Calculated properties

formula, space group, system, functional, remark, result, lab value
AlB2-type YSi2, -, -, SevenNet-0 (machine-learned potential), -, wavenumber of the lowest-lying optical phonon at the Brillouin zone centre (negative if imaginary) -51.73 cm^-1, -
InPS4, I-4, +1% uniaxial strain along [001], HSE, -, calculated energy gap 3.54 eV, unstrained InPS4 (I-4): band gap = 3.44 eV
SnCdHgZnS4, #6, -, GGA-PBEsol, -, wavenumber of the lowest-lying optical phonon at the Brillouin zone centre (negative if imaginary) 25.17 cm^-1; mean high-frequency relative permittivity 6.673; static refractive index n(0) averaged over directions 2.583, -
Ca2Zn2In, #71, -, GGA-PBEsol, -, V/N 23.5 A^3/atom, -
FeCo2Pt6Ni3, C2/m, -, PBEsol+DMFT, -, largest long-lived d-shell local moment in the paramagnetic state 2.884 μB; maximum equal-time d-shell moment 3.049 μB, -
ZrSi2, #65, -, GGA-PBEsol, -, density of electronic states g(E) within roughly 0.2 eV on either side of the Fermi level 0.318 states/eV per atom; direction-averaged ω_p 3.608 eV; ⟨ρλ⟩ (orientational average) 21.83 10⁻¹⁶ Ω m²; relative energy vs. the Cmcm polymorph 101.9 meV/atom, -
Zr3In, Pm-3n, -, r²SCAN, -, formation enthalpy -0.29 eV/atom, -
Ba2ZrTiO6, Fm-3m, -, LDA, -, formation enthalpy -3.59 eV/atom, -
MgAl2GeN4, #121, -, HSE, -, calculated smallest valence-to-conduction band gap at the same k-point 4.736 eV, -
Ga4TeSe5, #1, -, HSE, -, highest phonon frequency at q = 0 for the cell used in the calculation 278.0 cm^-1; ΔE_mix vs. Cc Ga2Se3 and Cc Ga2Te3 13.90 meV/atom, -
Mo7Au, #123, -, LAK, -, density of electronic states g(E) within roughly 0.2 eV on either side of the Fermi level 0.835 states/eV per atom, -
BaCa2O3, #71, -, r²SCAN, -, hole effective mass (harmonic mean over directions) 0.966 mₑ, -
SnHg2Zn2Te5, #160, -, PET-MAD-S 1.6 (machine-learned potential), without LO-TO splitting, highest Γ-point phonon frequency 175 cm^-1, -
Ni3PdZn8, #221, -, LDA (VWN), doubtful, density of electronic states g(E) within roughly 0.4 eV on either side of the Fermi level 0.391 states/eV per atom, -
CsRb5C2O6F2, #6, -, HISS+SOC, -, calculated smallest valence-to-conduction band gap at the same k-point 5.924 eV, -
WInO4, Cmmm, +1% biaxial strain in the (001) plane, r²SCAN, -, wavenumber of the lowest-lying optical phonon at the Brillouin zone centre (negative if imaginary) 99.42 cm^-1, -
MgZr3N, #47, -, GGA-PBEsol, -, wavenumber of the lowest-lying optical phonon at the Brillouin zone centre (negative if imaginary) 132.3 cm^-1; electron-phonon coupling strength λ 0.323; mean free path l_e of conduction electrons at room temperature 5.937 nm, -
Cu3NbS3Se, #160, -, PET-MAD-S 1.6 (machine-learned potential), -, formation enthalpy -0.71 eV/atom, -
AlB2-type CrB2, P6/mmm, +2.25% shear strain between [1-100] and [11-20], r²SCAN, -, mean NN distance 1.902 Å; minimum distance from Cr to its nearest neighbors 2.287 Å; first-shell Cr bond distance (max.) 2.316 Å, -
Sc2RuCo3, #166, -, HSE, -, wavenumber of the lowest-lying optical phonon at the Brillouin zone centre (negative if imaginary) 159.6 cm^-1, -
KAg3SnSe4, #215, -, HSE, -, calculated smallest valence-to-conduction band gap at the same k-point 2.048 eV; hole effective mass (harmonic mean over directions) 0.775 mₑ, -
NiAlSb, #216, -, r²SCAN, -, wavenumber of the lowest-lying optical phonon at the Brillouin zone centre (negative if imaginary) 206.1 cm^-1, -
Cd4As3P5, #3, -, r²SCAN, -, effective mass of electrons 0.27 mₑ, -
CrSnS2, #166, -, HSE, not the ground state, magnetic moment per atom 0.75 Bohr magnetons per atom, -
L12 Fe3Ge, -, -, BEEF-vdW, -, calculated energy gap 0.00 eV, -
Co2CuAl, Fm-3m, on the lattice of Rh2CuAl, r2SCAN-L, -, density of electronic states g(E) within roughly 0.2 eV on either side of the Fermi level 1.335 states/eV per atom; mean Fermi speed 2.416 10⁵ m/s; spin polarisation in the vicinity of the Fermi level -64.45 %; max. atomic spin moment m_s 1.224 μB, -
wurtzite-stannite Ag2ZnSiS4, -, -, r2SCAN+D4, -, effective mass of electrons 0.23 mₑ, -
CaCo2O6, #162, [11-20] axis strained uniaxially by +1.5%, r²SCAN, -, cell length c 5.010 Å; mass per unit volume 4.170 g cm⁻³; average Poisson strain -0.515 %, -
FeCd3Se4, #111, -, GGA-PBEsol, -, magnetic moment per atom 0.00 Bohr magnetons per atom, -
Sc5GaN6, #10, -, GGA-PBEsol, doubtful: the gap is so narrow that the bands may be inverted, effective mass of electrons 0.20 mₑ, -
Ti2CSi, #44, -, PET-MAD-S 1.6 (machine-learned potential), -, V/N 12.2 A^3/atom, -
Rb2CaCd2Te4, #12, -, GW (G0W0@r2SCAN), -, calculated smallest valence-to-conduction band gap at the same k-point 2.650 eV, -